Simulation summary

## rhombohedral C$_2$MoN$_3$Ti$_4$ (#160)
LDA results
ΔE$_f$: -1.63 eV atom⁻¹

## trigonal AuSn (#156)
revTPSS results
remark: doubtful: it includes the strain energy of another functional's geometry
ΔE$_f$: 0.02 eV atom⁻¹
experiment: AuSn (P63/mmc): formation enthalpy -30.5 kJ/mol (at 273 K, by metal solution calorimetry)

## monoclinic Al$_2$As$_3$Ga$_2$P (#6)
PBEsol results
ΔE$_f$: -0.39 eV atom⁻¹

## orthorhombic KO$_6$ScTi$_2$ (#38)
PBE results
remark: doubtful: it includes the strain energy of another functional's geometry
ΔE$_f$: -2.86 eV atom⁻¹

## tetragonal O$_6$SnSr$_2$Ti (#87)
PBE results
ΔE$_f$: -2.61 eV atom⁻¹

## orthorhombic C$_3$MnNi$_3$ (#62)
PBE results
ΔE$_f$: 0.44 eV atom⁻¹

## GaB2N2P (Imm2)
PBE results
remark: doubtful: it includes the strain energy of another functional's geometry
ΔE$_f$: -0.69 eV atom⁻¹

## cubic FePt (#221)
r2SCAN results
remark: not the ground state
ΔE$_f$: -0.18 eV atom⁻¹
experiment: FePt (P4/mmm): formation enthalpy -0.2384 eV/atom (high-temperature direct synthesis calorimetry)

## tetragonal MgSSeZn (#123)
PET-OMat-S (machine-learned potential) results
ΔE$_f$: -0.88 eV atom⁻¹

## rhombohedral Ag$_2$BrF (#166)
LDA results
remark: doubtful: it includes the strain energy of another functional's geometry
ΔE$_f$: -0.67 eV atom⁻¹

## monoclinic CN$_3$Nb$_2$Ta$_2$ (#8)
LAK results
remark: doubtful: it includes the strain energy of another functional's geometry
ΔE$_f$: -0.94 eV atom⁻¹

## Al4N3P (P3m1)
r2SCAN results
ΔE$_f$: -1.14 eV atom⁻¹

## tetragonal LaNbO$_6$Sn$_2$ (#123)
LAK results
remark: doubtful: it includes the strain energy of another functional's geometry
ΔE$_f$: -1.94 eV atom⁻¹

## trigonal Al$_2$Ge$_2$O$_5$ (#164)
rev-vdW-DF2 results
ΔE$_f$: -1.96 eV atom⁻¹

## rhombohedral NbSi$_2$Ta (#166)
PBE results
ΔE$_f$: -0.13 eV atom⁻¹

## orthorhombic B$_2$N$_5$Sc$_2$Y (#71)
SevenNet-0 (machine-learned potential) results
ΔE$_f$: -0.54 eV atom⁻¹

## AuGaAlP3 (P3m1)
PBEsol results
ΔE$_f$: -0.21 eV atom⁻¹

## monoclinic Ga$_2$NP (#8)
r2SCAN results
remark: doubtful: it includes the strain energy of another functional's geometry
ΔE$_f$: -0.30 eV atom⁻¹

## In4Sb3N (P-43m)
PBE results
ΔE$_f$: 0.12 eV atom⁻¹

## AlSb2BiTe5 (P3m1)
rev-vdW-DF2 results
ΔE$_f$: -0.14 eV atom⁻¹

## InBN2 (Amm2)
LDA results
remark: doubtful: it includes the strain energy of another functional's geometry
ΔE$_f$: -0.22 eV atom⁻¹

## Hf2SnO6 (P-3m1)
SevenNet-l3i5 (machine-learned potential) results
ΔE$_f$: -2.76 eV atom⁻¹

## cubic Fe$_4$HfTi (#216)
PET-OMat-S (machine-learned potential) results
ΔE$_f$: -0.31 eV atom⁻¹

## Hg4SSeTe2 (Cm, #8)
PET-OMat-S (machine-learned potential) results
ΔE$_f$: -0.14 eV atom⁻¹